B2 TaRu (Pm-3m), at 1.5 GPa; r²SCAN; mean atomic volume: 15.7 Å3/atom [experiment: TaRu (Pm-3m) at ambient pressure: volume = 16.19 Å³/atom (diffraction)]
Ag-Pd-Sn compound Ag5Pd5Sn2 (#47); r²SCAN; density of electronic states g(E) within roughly 0.4 eV on either side of the Fermi level: 0.327 states/eV per atom